We ran r²SCAN on Zr2IrRu3 (space group R-3m, #166) ((0001) in-plane biaxial strain of +1.5%, no out-of-plane cell relaxation) (remark: doubtful: the average over energy may be far from the value at the Fermi level itself, and can even change the other way) and found that its DOS within ~0.2 eV of EF is 1.125 states/eV per atom.
We ran rev-vdW-DF2 on Cu5PtNi2 (space group I4/mmm) and found that its DOS within ~0.2 eV of EF is 0.792 states/eV per atom.
We ran v2-sregTM on HfTiRhAu3 (space group P4mm, #99) and found that its DOS within ~0.2 eV of EF is 0.719 states/eV per atom.
When CoPd2Zn (space group P4mm, #99) (biaxial ε∥ = -0.75%, (001) plane) is calculated with r²SCAN, the DOS within ~0.2 eV of EF is 0.491 states/eV per atom, the ⟨vF⟩ is 4.676 10⁵ m/s, the spin polarization P close to the Fermi level is -24.27 %, the maximum atom-resolved spin moment is 1.948 μB, the M_orb for the most magnetic atomic species is 0.093 μB and the strain energy per atom is 0.905 meV per atom.
We ran AM05 on Co2Pd2Cu (space group I4mm) and found that its DOS within ~0.2 eV of EF is 0.831 states/eV per atom, its spin polarization P close to the Fermi level is -53.90 % and its maximum atom-resolved spin moment is 1.773 μB.
We ran PBEsol on Mo8Cr (space group I4/mmm, #139) and found that its DOS within ~0.2 eV of EF is 0.629 states/eV per atom, its isotropic shear modulus μ (Hill approximation) is 122.2 GPa, its Young's modulus E in the Hill approximation is 319.8 GPa, its elastic stiffness coefficient c11 is 486.8 GPa, its elastic stiffness coefficient c12 is 171.5 GPa and its elastic stiffness coefficient c13 is 175.8 GPa.
We ran PBEsol on Ni7Ga (space group I4/mmm, #139) (lattice fixed to that of Fe7Ga) and found that its DOS within ~0.2 eV of EF is 1.436 states/eV per atom, its spin polarization P close to the Fermi level is -51.23 %, its elastic stiffness coefficient c11 is 301.4 GPa, its elastic stiffness coefficient c12 is 25.07 GPa, its elastic stiffness coefficient c13 is 181.8 GPa and its elastic stiffness coefficient c33 is 147.9 GPa.
When NbAlCo (space group P63/mmc, #194) is calculated with AM05, the DOS within ~0.2 eV of EF is 0.496 states/eV per atom.
When Ga4N3P (space group R3m, #160) (at a pressure of 6 GPa) is calculated with PBEsol, the DOS within ~0.2 eV of EF is 0.082 states/eV per atom.
When Y3PdIn5 (space group P-62m, #189) is calculated with HSE06, the DOS within ~0.2 eV of EF is 0.247 states/eV per atom, the isotropic shear modulus μ (Hill approximation) is 50.88 GPa, the Young's modulus E in the Hill approximation is 124.7 GPa, the elastic stiffness coefficient c11 is 134.6 GPa, the elastic stiffness coefficient c12 is 43.38 GPa and the elastic stiffness coefficient c13 is 49.88 GPa.
We ran LDA+SOC on WAl5 (space group R32, #155) (biaxial ε∥ = -2%, (10-10) plane) and found that its DOS within ~0.2 eV of EF is 0.245 states/eV per atom, its strain energy per atom is 11.51 meV per atom and its half-trace of the in-plane stress tensor (compression negative) is -6.258 GPa.
When V5CuCo4 (space group P4/mmm, #123) is calculated with r²SCAN, the DOS within ~0.2 eV of EF is 1.089 states/eV per atom, the isotropic shear modulus μ (Hill approximation) is 67.13 GPa, the Young's modulus E in the Hill approximation is 183.3 GPa, the elastic stiffness coefficient c11 is 356.9 GPa, the elastic stiffness coefficient c12 is 145.4 GPa and the elastic stiffness coefficient c13 is 175.6 GPa.
When Ta2NbN3 (space group P-6, #174) (biaxial ε∥ = +0.75%, (0001) plane) is calculated with r²SCAN, the DOS within ~0.2 eV of EF is 0.097 states/eV per atom, the strain energy per atom is 2.469 meV per atom and the half-trace of the in-plane stress tensor (compression negative) is 4.796 GPa.
When InAlS3 (space group Pm-3m, #221) is calculated with r²SCAN (remark: doubtful), the DOS within ~0.2 eV of EF is 0.903 states/eV per atom.
When A15 Ta3Au (space group Pm-3n, #223) (biaxial ε∥ = -2%, (111) plane) is calculated with OFR2, the DOS within ~0.2 eV of EF is 1.367 states/eV per atom.
When Cu2Se3 (space group Cmcm) (+0.8% biaxial strain in the (010) plane) is calculated with LDA, the DOS within ~0.2 eV of EF is 0.497 states/eV per atom.
We ran BEEF-vdW on La2Mn3ZnSn4 (space group P-4m2, #115) (remark: not the ground state) and found that its DOS within ~0.2 eV of EF is 0.666 states/eV per atom, its spin polarization P close to the Fermi level is -43.70 % and its maximum atom-resolved spin moment is 3.491 μB.
When aluminum monoselenide (space group Fm-3m, #225) is calculated with rev-vdW-DF2, the DOS within ~0.2 eV of EF is 0.463 states/eV per atom and the ⟨vF⟩ is 8.345 10⁵ m/s.
When Ce2AsCl2I (space group P4mm, #99) (+2% uniaxial deformation along [001]) is calculated with optB86b-vdW, the DOS within ~0.2 eV of EF is 2.422 states/eV per atom, the spin polarization P close to the Fermi level is 96.15 % and the maximum atom-resolved spin moment is 1.013 μB.
Experimentally, CrI3 (R-3) has an ordered moment of 3 μB (for Cr, 4 K, neutron powder diffraction). We ran HSE06 on chromium triiodide (space group Pm-3m, #221) and found that its DOS within ~0.2 eV of EF is 0.490 states/eV per atom, its spin polarization P close to the Fermi level is 99.39 % and its maximum atom-resolved spin moment is 4.331 μB.
We ran WC on Ru2PtAl3 (space group P4/mmm, #123) (at a pressure of 5 GPa) and found that its DOS within ~0.2 eV of EF is 0.471 states/eV per atom.
We ran N12-SX on LuNb2Al4 (space group I4/mmm, #139) (biaxial ε∥ = +3%, (001) plane) and found that its DOS within ~0.2 eV of EF is 0.374 states/eV per atom.
We ran HSE06 on Lu3NiGa2In3 (space group P-62m, #189) and found that its DOS within ~0.2 eV of EF is 0.198 states/eV per atom.
We ran PBEsol on Hf4CoGa3 (space group Pmm2, #25) and found that its DOS within ~0.2 eV of EF is 0.645 states/eV per atom.
When Pd3Sb4 (space group C2/m, #12) (at a pressure of 7.5 GPa) is calculated with r²SCAN, the DOS within ~0.2 eV of EF is 0.388 states/eV per atom.
We ran PBEsol on SmMnGe (space group P4/nmm, #129) and found that its DOS within ~0.2 eV of EF is 3.376 states/eV per atom, its spin polarization P close to the Fermi level is 66.85 % and its maximum atom-resolved spin moment is 5.619 μB.
When Sc2SiSe (space group R-3m) (+3% uniaxial strain along [11-20], other dimensions held) is calculated with r²SCAN, the DOS within ~0.2 eV of EF is 0.170 states/eV per atom, the ⟨vF⟩ is 5.342 10⁵ m/s, the strain energy per atom is 7.271 meV per atom and the tension-positive uniaxial stress is 3.818 GPa.
When Sr3C (space group Cmme, #67) (at a pressure of 2 GPa) is calculated with r2SCAN+D3(BJ)+SOC, the DOS within ~0.2 eV of EF is 0.976 states/eV per atom.
When Ge3SSe5 (space group P31m, #157) (lattice fixed to that of Pt3SSe5) is calculated with rev-vdW-DF2, the DOS within ~0.2 eV of EF is 0.421 states/eV per atom.
When rhombohedral bismuth (space group R-3m, #166) (+1.5% uniaxial deformation along [11-20]) is calculated with MGGAC (remark: doubtful: the k-mesh, or the interpolation on it, may be too coarse), the DOS within ~0.2 eV of EF is 0.053 states/eV per atom.
We ran HSE06 on A15 Nb3Pt (space group Pm-3n, #223) (biaxial ε∥ = -2%, (110) plane) and found that its DOS within ~0.2 eV of EF is 0.926 states/eV per atom, its strain energy per atom is 15.63 meV per atom and its half-trace of the in-plane stress tensor (compression negative) is -7.469 GPa.
When Fe6PtNi (space group Fm-3m) is calculated with r²SCAN, the DOS within ~0.2 eV of EF is 0.979 states/eV per atom, the spin polarization P close to the Fermi level is -74.66 % and the maximum atom-resolved spin moment is 2.876 μB.